Simulation summary

DFT (r2SCAN) run on Ag2Sn2Si3P6 (I-42m, #121) finished: formation energy = -0.14 eV/atom
DFT (r2SCAN) run on TiNbRu2 (Pm-3m, #221) finished: formation energy = -0.54 eV/atom
DFT (r2SCAN) run on Ti5W3C8 (R-3m, #166) finished: formation energy = -0.68 eV/atom
DFT (r2SCAN) run on Ag2Sn2Si3As6 (I-42m, #121) finished: formation energy = -0.08 eV/atom
r2SCAN+U run on PbV2O6 (C2/m) finished: formation energy = -2.16 eV/atom [expt.: PbV2O6 (Pnma): formation enthalpy -1842 kJ/mol (room-temperature solution calorimetry)]
DFT-PBEsol run on ordered Hf0.5Zr0.5Ga3 (I4mm, #107) finished: formation energy = -0.50 eV/atom
DFT (r2SCAN) run on InGeTaO6 (P4_2nm, #102) finished: formation energy = -2.30 eV/atom
DFT (r2SCAN) run on La3SiO (Pnma, #62) finished: formation energy = -1.54 eV/atom